DFT results

AgSO4 (silver(II) sulfate) [I-4]; PBEsol+D3 (remark: doubtful: a missing or small moment may come from starting with too little spin, or none); electronic DOS in a window of about ±0.2 eV centered on the Fermi energy: 0.611 states/eV per atom
Ru (ruthenium metal) [Pm-3n]; LAK; electronic DOS in a window of about ±0.2 eV centered on the Fermi energy: 1.279 states/eV per atom
CoNiAl2 [Pmma], +1% biaxial strain in the (010) plane; r2SCAN; electronic DOS in a window of about ±0.2 eV centered on the Fermi energy: 0.509 states/eV per atom; E(ε) − E(0): 1.545 meV per atom; ⟨σ∥⟩ (tension positive): 2.666 GPa
Nb4CrMoB4 [P4/m]; r2SCAN; electronic DOS in a window of about ±0.2 eV centered on the Fermi energy: 0.318 states/eV per atom; VRH shear modulus G: 199.4 GPa; Hill Young's modulus EH: 480.6 GPa; second-order elastic constant C11: 546.1 GPa; second-order elastic constant C12: 121.4 GPa; second-order elastic constant C13: 151.2 GPa
Ca2W2N5 [C2/m]; TM; electronic DOS in a window of about ±0.2 eV centered on the Fermi energy: 0.192 states/eV per atom
Fe2Pt2MnNi2 [C2/m]; PBEsol; electronic DOS in a window of about ±0.2 eV centered on the Fermi energy: 0.925 states/eV per atom; spin polarization ratio near the Fermi energy: -15.32 %; largest local magnetic moment (spin contribution): 3.174 Bohr magnetons
Ti2Sb2TeSe [Imm2]; TASK; electronic DOS in a window of about ±0.2 eV centered on the Fermi energy: 0.184 states/eV per atom
NbPt3 [Pm-3m]; PBEsol+D3(BJ); electronic DOS in a window of about ±0.2 eV centered on the Fermi energy: 1.291 states/eV per atom; avg. Fermi velocity vF: 2.647 10⁵ m/s; VRH shear modulus G: 101.6 GPa; Hill Young's modulus EH: 274.3 GPa; second-order elastic constant C11: 417.3 GPa; second-order elastic constant C12: 246.8 GPa
Ti2Mo2Ru [I4/mmm], -1.2% uniaxial strain along [100]; PBEsol; electronic DOS in a window of about ±0.2 eV centered on the Fermi energy: 0.479 states/eV per atom; E(ε) − E(0): 2.769 meV per atom; uniaxial stress (+ tensile, − compressive): -4.586 GPa
GaSnBi [I4mm], -1% biaxial strain in the (100) plane; PBEsol; electronic DOS in a window of about ±0.2 eV centered on the Fermi energy: 0.504 states/eV per atom; avg. Fermi velocity vF: 11.19 10⁵ m/s; E(ε) − E(0): 0.754 meV per atom; ⟨σ∥⟩ (tension positive): -0.442 GPa
Nb3B4 [Immm], +1.5% shear strain between [010] and [100]; LAK; electronic DOS in a window of about ±0.2 eV centered on the Fermi energy: 0.274 states/eV per atom
Co3Pd [P-6m2], on the lattice of Co3Ni; PBEsol; electronic DOS in a window of about ±0.2 eV centered on the Fermi energy: 0.873 states/eV per atom; avg. Fermi velocity vF: 3.377 10⁵ m/s; spin polarization ratio near the Fermi energy: -57.88 %; largest local magnetic moment (spin contribution): 1.613 Bohr magnetons; magnetocrystalline anisotropy energy (MAE, easy axis positive): 0.052 meV per atom; Ku: 0.808 MJ/m³
PtNiCu2Al6 [P3m1], -0.5% biaxial strain in the (0001) plane; r2SCAN; electronic DOS in a window of about ±0.2 eV centered on the Fermi energy: 0.183 states/eV per atom; E(ε) − E(0): 0.691 meV per atom; ⟨σ∥⟩ (tension positive): -1.500 GPa
CeZnIn [P63/mmc], +2.25% biaxial strain in the (11-20) plane; LDA (VWN); electronic DOS in a window of about ±0.2 eV centered on the Fermi energy: 2.868 states/eV per atom; spin polarization ratio near the Fermi energy: 62.38 %; largest local magnetic moment (spin contribution): 0.625 Bohr magnetons
ordered La3In0.5Ga0.5 [P-6m2], at 3 GPa; HSE06; electronic DOS in a window of about ±0.2 eV centered on the Fermi energy: 0.875 states/eV per atom
YCuZnIn2 [I4mm], on the lattice of YCuZnAl2; LDA; electronic DOS in a window of about ±0.2 eV centered on the Fermi energy: 0.379 states/eV per atom
Zr3Ir2Cu [Cmmm]; PBEsol; electronic DOS in a window of about ±0.2 eV centered on the Fermi energy: 0.644 states/eV per atom
Ni8Al [I4/mmm]; r2SCAN; electronic DOS in a window of about ±0.2 eV centered on the Fermi energy: 0.927 states/eV per atom; spin polarization ratio near the Fermi energy: -60.30 %; VRH shear modulus G: 100.5 GPa; Hill Young's modulus EH: 259.9 GPa; second-order elastic constant C11: 376.8 GPa; second-order elastic constant C12: 81.92 GPa
TaPd6Al [P4/mmm], +2% uniaxial strain along [001]; PBEsol; electronic DOS in a window of about ±0.2 eV centered on the Fermi energy: 0.117 states/eV per atom; E(ε) − E(0): 3.630 meV per atom; uniaxial stress (+ tensile, − compressive): 4.049 GPa
Ti3Mo2C2N3 [R3m], at 8 GPa; r2SCAN; electronic DOS in a window of about ±0.2 eV centered on the Fermi energy: 0.409 states/eV per atom
NbRu2Li [Fm-3m], on the lattice of NbRu2Zn; r2SCAN; electronic DOS in a window of about ±0.2 eV centered on the Fermi energy: 0.835 states/eV per atom; avg. Fermi velocity vF: 3.872 10⁵ m/s; VRH shear modulus G: 59.30 GPa; Hill Young's modulus EH: 159.1 GPa; second-order elastic constant C11: 255.6 GPa; second-order elastic constant C12: 123.5 GPa
ZrMoSe2Te2 [P2/m]; PBEsol+SOC; electronic DOS in a window of about ±0.2 eV centered on the Fermi energy: 0.700 states/eV per atom; largest local magnetic moment (spin contribution): 0.000 Bohr magnetons
VSn2 [I4/mcm]; PBEsol; electronic DOS in a window of about ±0.2 eV centered on the Fermi energy: 0.746 states/eV per atom; relative energy vs. the P6422 polymorph: -174.5 meV per atom
In2Te [Cmcm], at 1 GPa; PBEsol; electronic DOS in a window of about ±0.2 eV centered on the Fermi energy: 0.410 states/eV per atom
Pt4Ag3Sn [I4/mmm], -2.4% biaxial strain in the (110) plane; r2SCAN (remark: doubtful: the k-mesh, or the interpolation on it, may be too coarse); electronic DOS in a window of about ±0.2 eV centered on the Fermi energy: 0.327 states/eV per atom
IrCo3 [Imm2], +1.6% biaxial strain in the (001) plane; PBEsol; electronic DOS in a window of about ±0.2 eV centered on the Fermi energy: 1.084 states/eV per atom; avg. Fermi velocity vF: 2.792 10⁵ m/s; spin polarization ratio near the Fermi energy: -22.73 %; largest local magnetic moment (spin contribution): 1.706 Bohr magnetons; E(ε) − E(0): 8.907 meV per atom; ⟨σ∥⟩ (tension positive): 7.681 GPa
NpSb (neptunium antimonide) [P4/mmm]; mBEEF; electronic DOS in a window of about ±0.2 eV centered on the Fermi energy: 2.954 states/eV per atom; avg. Fermi velocity vF: 1.159 10⁵ m/s; spin polarization ratio near the Fermi energy: 94.23 %; largest local magnetic moment (spin contribution): 4.391 Bohr magnetons; vs experiment: NpSb (Fm-3m): ordered moment 2.5 μB (polycrystal, for Np)
TiPtSi2 [Pmmm]; LAK; electronic DOS in a window of about ±0.2 eV centered on the Fermi energy: 0.524 states/eV per atom; avg. Fermi velocity vF: 4.998 10⁵ m/s
Ta2Mn3Al [Cmmm]; rVV10; electronic DOS in a window of about ±0.2 eV centered on the Fermi energy: 0.703 states/eV per atom; spin polarization ratio near the Fermi energy: -79.55 %; largest local magnetic moment (spin contribution): 0.940 Bohr magnetons
HfZr3Sb2P2 [P3m1], -1.5% biaxial strain in the (10-10) plane, other dimensions held; HSE06; electronic DOS in a window of about ±0.2 eV centered on the Fermi energy: 0.182 states/eV per atom; E(ε) − E(0): 9.038 meV per atom; ⟨σ∥⟩ (tension positive): -4.816 GPa
Ta5Mn4Ir [P4/mmm], +2.4% uniaxial strain along [110]; vdW-DF2; electronic DOS in a window of about ±0.2 eV centered on the Fermi energy: 0.688 states/eV per atom
HfZr2S3Te3 [Cm], at 1.5 GPa; r2SCAN+D3(BJ); electronic DOS in a window of about ±0.2 eV centered on the Fermi energy: 0.152 states/eV per atom